compound; space group; system; functional; remark; result; experiment
Ag1 Al3; -; thin (010)-oriented layer, about 12 Å thick ({110} on the underlying cubic axes), with Co for the outermost Ag; r2SCAN+rVV10; doubtful; near-Fermi-level density of states (DOS, window half-width ≈ 0.2 eV) 0.487 states/eV per atom; -
Al4P2AsSb; R3m; (11-20) surface, 6.0 Å film; revPBE+D3(BJ); -; ionisation energy 5.04 eV; -
ScGeBiTe4; R3m; -; LDA; -; electron band mass 0.45 m_e; -
Ag2 Au3 Cu1 Sn2; Pn-3m; -; r2SCAN; -; formation energy from the elements 0.03 eV per atom; -
high-temperature clinoenstatite (magnesium metasilicate); C2/c; (001) surface plane, 9.9 Å film; PBE; -; conduction band minimum below the vacuum level 3.17 eV; -
HgSbS3; P-1; -; LDA; -; formation energy from the elements -0.08 eV per atom; -
BaCoNiAs2; I-4m2; (100) surface, 8.1 Å film; PBEsol; -; computed energy gap 0.00 eV; -
HfTaSe4; P2/m; sheet, 1 layer; PBE+D3(BJ); -; cleavage energy 0.54 J/m^2; -
ordered Sr0.5Ca0.5O; R-3m; substitutional N impurity at the O site (N(O)), 1 in 14; r2SCAN; -; "a-axis length 3.544 angstrom; lattice parameter c 17.30 angstrom; average bond length at the dopant site (6 nearest neighbors) 2.546 angstrom; ΔV/V (per-atom volumes) 0.898 %"; -
ordered Zr0.5Ti0.5Si(010); Pmc2_1; 5.2 Å film; PBE; -; near-Fermi-level density of states (DOS, window half-width ≈ 0.2 eV) 1.214 states/eV per atom; -
CuZnS2; P-4m2; In substituting for Zn, 12.5% In; PBE; -; near-Fermi-level density of states (DOS, window half-width ≈ 0.4 eV) 0.574 states/eV per atom; -
Ga1 In1 P1 Sb1; R3m; -; PBE; -; near-Fermi-level density of states (DOS, window half-width ≈ 0.4 eV) 0.156 states/eV per atom; -
Au1 Ga1(100); Pnma; 15.5 Å film; LDA; -; near-Fermi-level density of states (DOS, window half-width ≈ 0.2 eV) 0.335 states/eV per atom; -
Cs1 Mn2 P2; I4/mmm; -; LDA; -; "near-Fermi-level density of states (DOS, window half-width ≈ 0.4 eV) 0.775 states/eV per atom; spin polarization near the Fermi level -54.59 %; largest atomic spin magnetic moment 1.642 Bohr magnetons"; ordered moment = 2.94 μB (for Mn, at 3.5 K, by neutron diffraction, on a powder)
Sn3S5Se; R3; sheet, 2 layers; PBE+D3(BJ); doubtful; conduction band minimum below the vacuum level 5.33 eV; -
Ta3CN2; P-6m2; neutral C vacancy, 24-atom cell; PBE; -; near-Fermi-level density of states (DOS, window half-width ≈ 0.4 eV) 0.304 states/eV per atom; -
Mg1 Se3 Te3 Zn5; P3m1; neutral interstitial H atom (H(i)), 36-atom cell; r2SCAN; doubtful; "M_tot per cell 0.163 Bohr magnetons; largest atomic spin magnetic moment 0.022 Bohr magnetons"; -
S6 Sn2 Ti1; C2/m; nanosheet, 1 layer; r2SCAN+rVV10; -; conduction band minimum below the vacuum level 5.83 eV; -
rock-salt hafnium nitride(001); -; 6.8 Å film; PBE; doubtful: it includes the strain energy of another functional's geometry; surface energy γ 1.35 J/m^2; -
C1 Hf2 N2 Zr1; Imm2; neutral N vacancy (V(N)) (site 2 of 2), 30-atom cell; PBE; -; "average nearest-neighbor outward relaxation at the defect site 0.061 angstrom; maximum host-atom displacement 0.072 angstrom"; -
Fe3 Ni2(110); I4/mmm; 7.1 Å film; r2SCAN; -; vacuum work function 4.48 eV; -
chalcopyrite AgGaS2; I-42d; (110) surface, 10.0 Å film; rev-vdW-DF2; -; conduction band minimum below the vacuum level 4.50 eV; -
In3GaAs4; P1; neutral As-on-In antisite (site 1 of 3), 32-atom cell; PBE; -; computed energy gap between occupied and unoccupied states 0.000 eV; -
AuBr; P42/ncm; Cd substituting for Au, under +1.2% of biaxial strain in the (001) plane, 6.25% Cd; PBE+D3(BJ); -; "M_tot per cell 1.002 Bohr magnetons; largest atomic spin magnetic moment 0.195 Bohr magnetons"; -
Br1 C2 Y3(11-20); P-3m1; 7.2 Å film; HSE06; -; computed Eg (direct) 1.020 eV; -
Cu1 Ga1 I4; I-4; -; PBEsol; -; "a-axis length 6.125 angstrom; lattice parameter c 11.32 angstrom"; a = 6.123, c = 11.497 Å (diffraction)
SiSn; P63/mmc; (11-20) surface, 7.6 Å film; WC; doubtful: it includes the strain energy of another functional's geometry; surface energy γ 0.73 J/m^2; -
CuPt-ordered In2PAs; R3m; (11-20) surface, 8.4 Å film; PBEsol; -; "average nearest-neighbor distance 2.547 angstrom; slab thickness between the outermost nuclei 7.079 angstrom; minimum atomic pair distance r_min 2.518 angstrom"; -
Al1 Ga3 In1 P5(11-20); R3m; 7.8 Å film; r2SCAN; -; surface energy γ 0.83 J/m^2; -
N3 Nb1 Ta2(10-10); P-62m; 13.5 Å film; PBEsol; -; vacuum work function 4.68 eV; -
Ge1 Hf1 O3; -; nanosheet; r2SCAN; -; conduction band minimum below the vacuum level 2.86 eV; -
TiNbO4; Cmmm; -; PBEsol; -; formation energy from the elements -2.89 eV per atom; -